Within r²SCAN+rVV10, orthorhombic Y2EuSe4 [Pnma, #62] is found to have a mean atomic volume of 26.9 Å^3/atom.
Within DFT (r2SCAN), tetragonal MnCaAs2 [P4/nmm, #129] is found to have a R(450 nm) of 34 %, a R(550 nm) of 37 %, a R(633 nm) of 39 % and a R(650 nm) of 39 %.
Within hybrid DFT (HSE06), CsZnCrCl6 [P312] is found to have a calculated band gap of 4.24 eV.
orthorhombic UNiBaS3 [Cmcm, #63] was studied in DFT (r2SCAN), where its CBM effective mass equals 2.50 m₀.
Within r²SCAN shifted to the HSE06 gap + SOC, monoclinic BiAlB2O6 [C2, #5] is found to have a lowest photon energy with direct absorption coefficient α_dir ≥ 1 μm⁻¹ of 5.36 eV, a calculated absorption onset energy minus bandgap of 0.17 eV, a lowest photon energy with direct absorption coefficient α_dir ≥ 10 μm⁻¹ of 5.46 eV, a linear absorption coefficient (direct transitions, 589 nm) of 0.00 per μm and an ideal solar cell efficiency η (thickness L = 0.5 μm, direct absorption) of 0.0 %.
tetragonal Bi [I4/mmm, #139] was studied in r²SCAN+rVV10, where its R(450 nm) equals 77 %, its R(550 nm) equals 80 %, its R(633 nm) equals 80 % and its R(650 nm) equals 80 %.
Within DFT (r2SCAN), rhombohedral CoAgS2 [R3m, #160] is found to have a ΔH_f of -0.36 eV per atom.
Within r²SCAN+rVV10, orthorhombic UCuCsSe3 [Cmcm, #63] is found to have an electric field gradient V_zz at Cs of 6.10 ×10²¹ V/m², a Cs quadrupolar asymmetry parameter η_Q of 0.71, an absolute value of the nuclear quadrupole coupling constant of cesium of 0.506 MHz, a Cs NQR frequency ν_NQR (highest line) of 0.103 MHz, an electric field gradient V_zz at Cu of -0.58 ×10²¹ V/m² and a Cu quadrupolar asymmetry parameter η_Q of 0.47.
Within r²SCAN shifted to the HSE06 gap + SOC, tetragonal Bi2Ni2TiMg [I-42d, #122] is found to have a refractive index n (λ → ∞) of 5.07, a clamped-ion dielectric permittivity ε(∞) of 25.7, a RI at 589 nm of 4.11, a static electronic birefringence of 0.029, a birefringence (λ = 589 nm) of 0.170 and a lowest photon energy with direct absorption coefficient α_dir ≥ 1 μm⁻¹ of 0.71 eV.
tetragonal InMg3Ba4 [P4/mmm, #123] was studied in DFT (r2SCAN), where its mean atomic volume equals 41.0 Å^3/atom.
Experimentally, In (I4/mmm) has a plasma energy of 10.9 eV (unrestricted Drude plus two-Lorentz fit). Within DFT (r2SCAN), cubic In [P4132, #213] is found to have a bare plasma frequency ω_pl of 5.58 eV, a root-mean-square Fermi velocity of 8.40 ×10⁵ m/s and a product of resistivity and mean free path of 14.3 ×10⁻¹⁶ Ω m².
Within DFT (r2SCAN), trigonal Ga2PtNi3Y2 [P3m1, #156] is found to have an unscreened Drude plasma energy of 4.78 eV, a lowest of the three principal unscreened plasma energies of 3.60 eV, a lowest plasmon energy of 13.84 eV, a plasmonic quality factor −ε_1/ε_2 at 633 nm of 0.42, an α_s (opaque sample) of 38 % and a daylight transmittance of a 10 nm film of 35 %.
Within DFT (r2SCAN), orthorhombic Sn4Ir2Ba [Pnma, #62] is found to have a mean atomic volume of 22.7 Å^3/atom.
Within DFT (r2SCAN), Ru4Al3Si [R-3m] is found to have a worst-axis ρ_0λ of 8.28 ×10⁻¹⁶ Ω m².
trigonal K6OSe2 [P-3m1, #164] was studied in r²SCAN+rVV10, where its electron effective mass for density of states calculations equals 0.35 m₀, its effective DOS N_c (T = 300 K) equals 5.1e+18 cm^-3, its energy distance from the lowest conduction band to the next equals 2.29 eV, its effective mass (holes) equals 9.3 m₀, its density of states effective mass of holes equals 9.4 m₀ and its N_v at 300 K equals 7.2e+20 cm^-3.
Within r²SCAN shifted to the HSE06 gap, hexagonal FrCmO2 [P63/mmc, #194] is found to have a real part of the refractive index at 589 nm with the electric field perpendicular to c of 2.15 and an index of refraction for c-polarized light (589 nm) of 2.06.